Compound	Space group	Case	Theory	Remark	Result	experiment
cinnabar-type HgO	-	-	LDA	-	calculated largest E_g near the Fermi energy 1.284 eV; calculated electronic gap between occupied and empty levels 1.284 eV	HgO (Pnma): band gap = 2.19 eV (powder, photoconductivity)
Ba4PdCuZn2	P-6m2	point defect Mg_{Zn} (next to 3 Pd), 1/8 substitution	r2SCAN	-	lattice constant a 4.540 Å; c-axis lattice parameter 17.18 Å; ⟨d⟩ from the doped site to its 3 NNs 2.691 Å; relative change in volume per atom 0.765 %	-
Al	I4/mmm	point defect Ru_{Al}, dopant: Ru, 1.56%	r2SCAN	-	density of states within about 0.4 eV of the Fermi energy 0.347 states/eV per atom	-
Ca6La3AlGa2N3	C2/m	-	PET-MAD-S 1.6 (machine-learned potential)	-	formation enthalpy -0.85 eV/atom	-
In3GaPSb3	Cm	(010) surface, 6.6 Å thin film	r2SCAN	-	E_surf 0.52 J/m2	-
YSc2Ni3	P4/mmm	-	HSE06	doubtful: it includes the strain energy of another functional's geometry	formation enthalpy -0.45 eV/atom	-
NbMo2Pt	Ama2	-	MS1	-	calculated E_gap 0.00 eV	-
Pd3CuIn2	P4/mmm	(101) surface, 9.2 Å thin film	PBEsol	-	E_surf 1.56 J/m2	-